First-principles data

* B2 TiPd (Pm-3m): r²SCAN-L atomic volume 15.9 Å^3/atom [expt.: volume = 16.08 Å³/atom (diffraction)]
* Hf5Bi2N3 (R-3m): vdW-DF2 atomic volume 17.8 Å^3/atom
* zinc-blende cadmium(II) sulfide (F-43m): PET-OMAD-S (machine-learned potential) atomic volume 24.7 Å^3/atom [expt.: volume = 24.81 Å³/atom (diffraction)]
* HfZr2PtSe8 (P2/m): PET-OMat-S+D3(BJ) (machine-learned potential) atomic volume 23.2 Å^3/atom
* Ga2In2Se3Te3 (P2/m): LDA (remark: doubtful: it relaxed to a cell whose proportions differ from the given one's by over 8%) atomic volume 24.8 Å^3/atom
* Y2IrPd3 (R-3m), at 8 GPa: PET-MAD-S 1.6 (machine-learned potential) atomic volume 17.4 Å^3/atom
* Ag2CuPO4 (P1), uniaxial strain ∥ [001]: +1.6%: r2SCAN atomic volume 12.8 Å^3/atom
* Mn3N (P6322), -1.6% biaxial strain in the (10-10) plane: r2SCAN atomic volume 11.3 Å^3/atom